Calculated properties

With DFT-r2SCAN, we obtain for ZrNb$_2$C$_3$ (space group P$\bar{3}$m1) a density of states within about 0.2 eV of the Fermi level of 0.283 states/eV per atom.
Calculations on HoBi (space group Fm-3m) (+4.5% shear strain between [110] and [001]) with DFT-PBEsol yield a mean distance to the nearest neighbour of 3.140 Å, a shortest distance from Bi to its first shell of neighbours of 3.140 Å and a longest distance from Bi to its first shell of neighbours of 3.141 Å.
With HSE06@PBE, we obtain for a two-dimensional structure of Hf$_2$Zr$_3$S$_{10}$ (under an in-plane biaxial strain of -1.2%) an electron affinity of 4.86 eV.
Calculations on barium hexafluorostannate (space group R$\bar{3}$) ((0001) in-plane biaxial strain of +0.75%) with DFT-r2SCAN yield a lattice constant a of 7.441 Å, a lattice constant c of 7.366 Å, a density of 5.218 g/cm³, a mean distance to the nearest neighbour of 2.086 Å, a shortest distance from Ba to its first shell of neighbours of 2.808 Å and a longest distance from Ba to its first shell of neighbours of 2.908 Å. Experimentally, unstrained BaSnF6 (KOsF6 type, R-3) has a = 7.428, c = 7.418 Å.
Calculations on Sb$_2$WO$_6$ (space group Aea2) ((010) in-plane biaxial strain of +3%) with DFT-PBEsol (remark: doubtful) yield a hole mass (harmonic mean over directions) of 2.630 m_e.
With WC, we obtain for cadmium oxide (space group Fm$\bar{3}$m) (remark: doubtful) a density of states within about 0.2 eV of the Fermi level of 0.041 states/eV per atom.
With r2SCAN+D3(BJ), we obtain for RbCaInP$_2$ (space group P$\bar{4}$m2) ((001) in-plane biaxial strain of -2.4%) a calculated band gap of 1.29 eV.
Calculations on Zn$_2$SnGeO$_6$ (space group R3) with DFT-PBE yield an electron effective mass of 0.19 electron masses.
With Stillinger-Weber (force field), we obtain for Cd$_3$Zn$_3$SeTe$_5$ (space group Cm) a shear modulus (Hill average) of 23.03 GPa and a Young's modulus (Hill average) of 60.53 GPa.
Calculations on BaSr$_3$Pb$_4$ (space group Cm) ((001) in-plane biaxial strain of +1%) with DFT (LDA) yield a density of states within about 0.2 eV of the Fermi level of 0.459 states/eV per atom.
With DFT (LDA), we obtain for 2H-SiGe a lattice constant a of 3.875 Å, a lattice constant c of 6.405 Å, a density of 4.016 g/cm³ and a mean distance to the nearest neighbour of 2.378 Å.
Calculations on AuCuSn$_2$ (space group P3m1) ((0001) in-plane biaxial strain of -3.6%, no out-of-plane cell relaxation) with optB88-vdW yield a density of states within about 0.4 eV of the Fermi level of 0.327 states/eV per atom, an energy relative to the unstrained cell of 33.23 meV/atom and a mean in-plane stress, positive in tension of -7.504 GPa.
With PET-OMat-S (machine-learned potential), we obtain for InOF (space group Fddd) (+2.25% shear strain between [100] and [010]) (remark: without LO-TO splitting) a highest zone-center phonon of 579 cm⁻¹.
Calculations on InGa$_2$P$_3$ (space group I$\bar{4}$m2) (uniaxial strain ε = -3.6% along [100]) with HSE06@PBE yield a calculated band gap of 1.82 eV.
With rigid-ion Morse (force field), we obtain for ilmenite-type manganese metastannate (applied [11$\bar{2}$0]–[0001] shear of +0.75%) (remark: not the ground state) an energy relative to the unstrained cell of 0.110 meV/atom and a shear stress of 0.385 GPa.
With MACE-MPA-0 (machine-learned potential), we obtain for PdNi$_3$Si$_4$ (space group Pm) a bulk modulus of 159 GPa.
With PET-OMat-S+D3(BJ) (machine-learned potential), we obtain for Zn$_3$SSe$_2$ (space group P3m1) (uniaxial strain ε = +1% along [1$\bar{1}$00]) a volume of 21.7 Å³ per atom.
With vdW-DF-C09, we obtain for WMoSe$_4$ (space group P$\bar{3}$m1) ((0001) in-plane biaxial strain of +1.5%, no out-of-plane cell relaxation) a calculated band gap of 0.76 eV. When Mo0.5W0.5Se2 (monolayer, P63/mmc) is measured, the optical gap is 1.65 eV (monolayer, 12 K, photoluminescence).
Calculations on a sheet of SnSe2 with DFT-PBE yield an electron affinity of 5.25 eV.
With DFT-PBEsol, we obtain for paraelectric lithium tantalate ((0001) in-plane biaxial strain of +4.5%) a calculated smallest direct gap of 2.992 eV. Experiment gives unstrained LiTaO3 (R3c) a smallest direct gap of 4.9 eV (298 K).
With MACE-MPA-0+D3(BJ) (machine-learned potential), we obtain for YSc$_6$N$_7$ (space group C2/m) ((010) in-plane biaxial strain of +1%) an energy relative to the unstrained cell of 3.283 meV/atom and a mean in-plane stress, positive in tension of 4.413 GPa.
With rigid-ion Morse (force field), we obtain for BaSr$_2$O$_3$ (space group P$\bar{3}$m1) (P$\bar{3}$m1 atomic arrangement with 33% mixed pairs) a volume of 18.2 Å³ per atom.
With rev-vdW-DF2, we obtain for ReMo₂NbS₈ (space group P3m1) (+1.5% (0001) biaxial strain) a lattice constant a of 3.269 Å, a lattice constant c of 24.03 Å, a density of 5.431 g/cm³, a mean distance to the nearest neighbour of 2.432 Å, a shortest distance from Re to its first shell of neighbours of 2.396 Å and a longest distance from Re to its first shell of neighbours of 2.407 Å.
Calculations on MnRuO$_3$ (space group R3c) ((0001) in-plane biaxial strain of -2%) with DFT-PBE yield a volume of 10.2 Å³ per atom.
Calculations on NdBi$_2$O$_4$Br (space group P4/mmm) with DFT-PBE yield a largest spin moment on one atom of 2.810 μB.
With DFT-PBEsol, we obtain for Sn$_2$CGe (space group P3m1) a formation energy of 0.68 eV per atom.
Calculations on BaAl4 (space group I4/mmm) (at 6 GPa) with DFT-r2SCAN yield a volume of 21.6 Å³ per atom.
With PBE+D3(BJ), we obtain for V$_2$SbAsS$_6$ (space group Cm) (in the unit cell of V$_2$PAsS$_6$) a mean distance to the nearest neighbour of 2.376 Å and a mean distance from the Sb site to its 3 nearest neighbours of 2.416 Å.
Calculations on Ga$_3$AlIn$_2$N$_6$ (space group P31m) (uniaxially strained by +3% along [1$\bar{1}$00], zero transverse strain) with HSE06@PBE yield a calculated band gap of 2.17 eV.
With GFN1-xTB (tight binding), we obtain for Mo$_4$SSe$_7$ (space group Pm) (uniaxial strain ε = +2.4% along [100]) (remark: doubtful: it relaxed to a cell whose proportions differ from the given one's by over 8%) a volume of 20.3 Å³ per atom.
Calculations on FeAl$_2$B$_6$ (space group R$\bar{3}$m) with DFT-r2SCAN yield a density of states within about 0.2 eV of the Fermi level of 0.188 states/eV per atom, a spin polarisation near the Fermi level of -6.22 % and a largest spin moment on one atom of 2.399 μB.
With SevenNet-0 (machine-learned potential), we obtain for Ni3Ag3Al2 (space group R3m) (at 20 GPa) a volume of 12.7 Å³ per atom.